First-principles data

| Formula | Space group | System | Method | Remark | Result | experiment |
|---|---|---|---|---|---|---|
| InGaAl2O6 | #146 | biaxially strained by -3.6% in the (10-10) plane, cell otherwise fixed | PBEsol | - | electron effective mass 0.34 m_e | - |
| BSbO4 | #141 | - | r²SCAN | - | static dielectric constant 11.9 | - |
| HfSn2S5Se | - | two-dimensional (2D) nanosheet, biaxially strained in plane by -1.5% | MACE-MPA-0 (machine-learned potential) | - | energy relative to the unstrained cell 5.276 meV/atom; mean in-plane stress, positive in tension -1.456 N/m | - |
| In3TeSeS | - | two-dimensional (2D) nanosheet | HSE06@PBE | - | electron affinity 4.07 eV | - |
| GeS | P63mc | at 2 GPa | PBEsol | - | volume 23.0 Å³/atom | GeS (Pnma) at ambient pressure: volume 20.48 Å³/atom (diffraction) |
| CdFeO2 | P4/mmm | at 4.5 GPa | PBEsol | - | lattice constant a 3.821 Å; density 7.503 g/cm³; mean distance to the nearest neighbour 2.043 Å; shortest distance from Fe to its first shell of neighbours 1.911 Å; longest distance from Fe to its first shell of neighbours 1.911 Å; change in volume -3.184 % | - |
| fcc molybdenum | - | - | WC | doubtful: it includes the strain energy of another functional's geometry | energy relative to the bcc structure 429.3 meV/atom | - |
| BC8 silicon | - | - | PBE | - | shear modulus (Hill average) 62.12 GPa; Young's modulus (Hill average) 149.1 GPa; energy relative to the C2/m structure 89.24 meV/atom; Poisson's ratio (Hill average) 0.200; Vickers hardness (empirical estimate) 9.381 GPa; longitudinal speed of sound in a polycrystal 8.118 km/s | Si (Fd-3m): shear modulus 68.9 GPa, longitudinal speed of sound 8.4 km/s (298 K); Si (diamond, Fd-3m): Knoop hardness 1150 kgf/mm² (300 K); Si (phase not stated): Young's modulus 170 GPa (polycrystal, 298 K, polysilicon, uncertainty 10 GPa), Poisson's ratio 0.22 (single crystal, listed for {111} silicon) |
| Al2Ta | #191 | - | RPBE | - | lowest optical phonon at the zone centre (negative if imaginary) 112.3 cm⁻¹ | - |
| MgFeO2 | R-3m | -0.8% biaxial strain in the (0001) plane | PBEsol | - | strain normal to the (0001) plane 0.622 % | - |
| GaVCGe | #156 | P = 3 GPa | LDA | doubtful | largest spin moment on one atom 0.789 μB | - |
| D022 NbPd3 | - | - | AM05 | - | density of states within about 0.2 eV of the Fermi level 0.469 states/eV per atom; mean Fermi velocity 4.538 10⁵ m/s | - |
| PbZnTe2 | #166 | fixed CdZnTe2 cell | WC | - | computed band gap 0.00 eV | - |
| SnSi5C6 | #146 | -2.25% [1-100] uniaxial strain, lateral dimensions fixed | PET-OMat-S (machine-learned potential) | - | energy relative to the unstrained cell 7.866 meV/atom; uniaxial stress, positive in tension -10.08 GPa | - |
| B4P2AsSb | #25 | - | LDA | - | volume 13.2 Å³/atom | - |
| indium bismuthide | #166 | - | r²SCAN | - | density of states within about 0.2 eV of the Fermi level 0.533 states/eV per atom | - |
| Ca4PSbO | #107 | biaxially strained by +1.6% in the (001) plane, cell otherwise fixed | HSE06@PBE | - | computed band gap 2.06 eV | - |
| ScGaAlN3 | #107 | - | PBE | - | density 5.067 g/cm³; mean distance to the nearest neighbour 2.045 Å; lattice constant a 3.076 Å; lattice constant c 12.72 Å; mean distance from the Ga site to its 6 nearest neighbours 2.160 Å | - |
| Hf2ZrTiSe8 | P-42m | - | HSE06 | - | computed smallest direct gap 1.024 eV | - |
| tetragonal hafnia | - | P = 9 GPa | PET-OMat-S+D3(BJ) (machine-learned potential) | - | lowest optical phonon at the zone centre (negative if imaginary) 115.3 cm⁻¹ | - |
| GaAl7P8 | Pm | - | r²SCAN | - | volume 20.5 Å³/atom | - |
| zinc oxide | #216 | +1% biaxial strain parallel to (111) | PET-MAD-S 1.6 (machine-learned potential) | - | energy relative to the unstrained cell 1.690 meV/atom; mean in-plane stress, positive in tension 2.394 GPa | - |
| ZnAl | Pm-3m | on the lattice of ZnRh | PBEsol | - | mean distance to the nearest neighbour 2.577 Å; mean distance from the Al site to its 8 nearest neighbours 2.577 Å | - |
| hafnium nitride | #216 | - | LAK | - | volume 14.9 Å³/atom | HfN (Fm-3m): volume 11.53 Å³/atom (diffraction) |